First-principles data

Formula & Symmetry & Case & Functional & Result & experiment \\
\hline
Si2OI2 & C2/m & - & r²SCAN+D4 & total magnetic moment per atom 0.00 μB/atom & - \\
Mg3GaN & Pm-3m & - & PBEsol with the coupling to phonons & electronic specific heat coefficient γ 4.64 mJ/(mol K²) & - \\
Cu$_3$Ti$_2$Zr$_2$ & No. 191 & - & PBEsol with the coupling to phonons & electronic specific heat coefficient γ 33.67 mJ/(mol K²) & - \\
Ca$_2$NaN & No. 166 & - & DFT-r2SCAN & mass density 1.80 g/cm³; atomisation energy per atom 3.17 eV/atom; total density of states (TDOS) at E$_F$ 0.311 per eV per atom & - \\
IrNaS$_2$ & No. 194 & - & DD-r²SCANH with spin-orbit coupling & DD-r2SCANH minimum direct gap minus fundamental gap 0.07 eV & - \\
PdScO2 & P63/mmc & - & r²SCAN+rVV10 & mass density 5.89 g/cm³; formation energy with respect to competing phases 133 meV per atom; atomisation energy per atom 6.06 eV/atom; total density of states (TDOS) at E$_F$ 0.13 per eV per atom & - \\
orthorhombic lead chloride & - & no spin & DFT-r2SCAN & calculated E$_{gap}$ 4.30 eV & PbCl2 (Pnma): band gap 4.86 eV (probably a direct gap, at an unstated temperature, from optical spectra, on microcrystals embedded in NaCl) \\
AlZnLi & No. 74 & wavelength: 200, thickness: 10 & r²SCAN, from the optical spectrum & intraband plasma frequency 5.26 eV & - \\